Simulation summary

| formula | symmetry | case | method | remark | result | expt. |
|---|---|---|---|---|---|---|
| tetragonal Cd4SnGe3As8 | I-4m2, No. 119 | - | PET-OMAD-S (machine-learned potential) | - | bulk modulus B 57 GPa | - |
| monoclinic Sc3Te2S2 | C2/m, No. 12 | - | DFT-PBEsol | - | electronic density of states near the Fermi level (within about 0.2 eV) 0.301 states/eV per atom; arithmetic mean of the Voigt and Reuss shear moduli 36.68 GPa; E_VRH 91.94 GPa; VRH Poisson's ratio 0.253; longitudinal acoustic velocity (polycrystalline average) 4.834 km s⁻¹; vt (polycrystal) 2.779 km s⁻¹ | - |
| WMo2Se3Te3 | Cm | sheet, 2 layers | MS0 | doubtful | conduction-band effective mass 0.48 m_0 | - |
| tetragonal K5AuI4 | I4/mmm, No. 139 | V_K⁰ center (next to 6 I), 30-atom simulation cell, with respect to the elemental phases | SevenNet-0 (machine-learned potential) | - | formation enthalpy 2.3 eV | - |
| tetragonal Pd5Ag2Te | I4mm, No. 107 | V_Ag⁰ center, calculated in a cell of 32 atoms | DFT (r2SCAN) | - | average outward displacement of the defect's nearest neighbors -0.037 Å; largest host-atom relaxation distance 0.235 Å | - |
| Y3Ir2AgIn3 | P-62m | - | DFT (r2SCAN) | - | ΔHf -0.7 eV/atom | - |
| tetragonal Ca2Ag3AlSn4 | P-4m2, No. 115 | - | DFT (LDA) | - | electronic density of states near the Fermi level (within about 0.4 eV) 0.236 states/eV per atom | - |
| tetragonal VPt9Pd2 | P4/mmm, No. 123 | Cr_V center, 1 out of 4 | DFT-PBEsol | doubtful | total magnetization of the cell 3.467 Bohr magnetons | - |
| monoclinic Fr2Na3I5 | C2/m, No. 12 | Ca_Na center (6-fold site), 1 out of 9 | r2SCAN+D3(BJ) | - | theoretical largest spacing between adjacent energy levels near the Fermi level 3.891 eV; theoretical E_LUMO − E_HOMO 0.000 eV | - |
| BaAu2GeTe4 | I222 | (010) surface, 11.9 Å film | hybrid DFT (HSE06) | - | specific surface energy 0.1 J/m^2 | - |
| orthorhombic WSi2 | Cmcm, No. 63 | - | DFT (r2SCAN) | - | ΔHf 0.0 eV/atom | WSi2 (I4/mmm): formation enthalpy = -22.4 kcal/mol (298 K) |
| hexagonal MgCuSb | P63mc, No. 186 | (10-10) surface, 11.2 Å slab | hybrid DFT (HSE06) | - | electronic density of states near the Fermi level (within about 0.2 eV) 0.118 states/eV per atom | - |
| Zr6C2N | P42/mnm | (101) surface, 9.5 Å film | HISS | - | theoretical VBM–CBM gap 0.0 eV | - |
| monoclinic La4CuO7 | C2/m, No. 12 | Hf_La center (8-fold site), Hf doping level: 12.5% | DFT (r2SCAN) | - | electronic density of states near the Fermi level (within about 0.4 eV) 0.100 states/eV per atom | - |
| BaO3 | Aea2 | P substituting for O (5-fold site), 4.17% P | DFT (r2SCAN) | doubtful: the cell isn't fully relaxed | total magnetization of the cell 1 Bohr magnetons; largest atomic spin magnetic moment 0.112 Bohr magnetons | - |
| Rb2ZrCl4Br2 | C2/m | (010) surface, 14.5 Å film | HSEsol | - | theoretical smallest valence-to-conduction band gap at the same k-point 4.473 eV | bulk Rb2ZrCl4Br2 (alloy, Fm-3m): optical gap = 3.78 eV (optical band gap) |
| orthorhombic Zr5TiZn6 | Cmmm, No. 65 | Ti_Zn⁰ center (next to 1 Ti, 6 Zn and 7 Zr), 36-atom simulation cell, with respect to the elemental phases | DFT (r2SCAN) | - | formation enthalpy 1.3 eV | - |
| triclinic Cs6Na3Ir3O2Cl16 | P-1, No. 2 | distant dopant pair | DFT (LDA) | - | total magnetization of the cell 2 Bohr magnetons; largest atomic spin magnetic moment 0.514 Bohr magnetons | - |
| rhombohedral K8Na3Tl13 | R-3m, No. 166 | V_Tl⁰ center (next to 5 K, 1 Na and 6 Tl), 24-atom simulation cell, with respect to the elemental phases | DFT (r2SCAN) | - | formation enthalpy 1.1 eV | - |
| monoclinic Ta2NbMo2S10 | Cm, No. 8 | - | BEEF-vdW | doubtful: it includes the strain energy of another functional's geometry | ΔHf -1.0 eV/atom | - |
| monoclinic In4S3Se3 | Cm, No. 8 | V_In⁰ center (site 3 of 4), calculated in a cell of 30 atoms | DFT (r2SCAN) | - | total magnetization of the cell 1 Bohr magnetons; largest atomic spin magnetic moment 0.381 Bohr magnetons | - |
| monoclinic TiVSi4 | C2/m, No. 12 | Vac_Ti⁰ center, 36-atom simulation cell, with respect to the elemental phases | hybrid DFT (HSE06) | doubtful: it includes the strain energy of another functional's geometry | formation enthalpy 2.3 eV | - |
| tetragonal PdTl2 | I4/mcm, No. 140 | - | HSEsol+SOC | - | electronic density of states near the Fermi level (within about 0.2 eV) 0.356 states/eV per atom | - |
| ScZrPSe | R3m | - | DFT-PBEsol | - | C13 79.88 GPa; C33 194.4 GPa; C44 78.72 GPa; VRH Poisson's ratio 0.266; longitudinal acoustic velocity (polycrystalline average) 5.932 km s⁻¹; vt (polycrystal) 3.349 km s⁻¹ | - |
| trigonal TaSi2 | P3112, No. 151 | Ir_Si center, 1 out of 18 | hybrid DFT (HSE06) | - | electronic density of states near the Fermi level (within about 0.4 eV) 0.285 states/eV per atom | - |
| sanguite (KCuCl3) | P21/c | (001) surface, 8.6 Å film | hybrid DFT (HSE06) | not the ground state | largest atomic spin magnetic moment 0.620 Bohr magnetons | - |
| monoclinic In3GaSb2Bi2 | C2, No. 5 | - | DFT (r2SCAN) | - | theoretical density 6.352 g/cm3; mean NN distance 2.762 Å; a 14.62 Å; cell length b 6.557 Å; lattice constant c 6.555 Å; β (conventional cell) 116.5 ° | - |
| tetragonal Nb4SiBi2 | I4/mcm, No. 140 | (1 0 0) surface, 10.5 Å slab | r2SCAN+SOC | doubtful: it includes the strain energy of another functional's geometry | specific surface energy 1.3 J/m^2 | - |
| orthorhombic Au3Cu | Pmmn, No. 59 | (1 0 0) surface, 11.6 Å slab | r2SCAN+SOC | doubtful | electronic density of states near the Fermi level (within about 0.2 eV) 0.306 states/eV per atom | - |
| iodide of Millon's base (Hg2NI) | - | - | hybrid DFT (HSE06) | - | ΔHf 0.2 eV/atom | - |
| B3 ZnO | - | Ni_Zn center, 1 out of 27 | DFT (r2SCAN) | doubtful: the run may have ended in a false, metastable or unconverged electronic or spin state | total magnetization of the cell 2.074 Bohr magnetons; largest atomic spin magnetic moment 1.646 Bohr magnetons | - |
| tetragonal Ti5In2Bi | I4/mmm, No. 139 | Cd_In center, 1 out of 8 | r2SCAN+SOC | doubtful: it includes the strain energy of another functional's geometry | ΔE_sub 0.5 eV | - |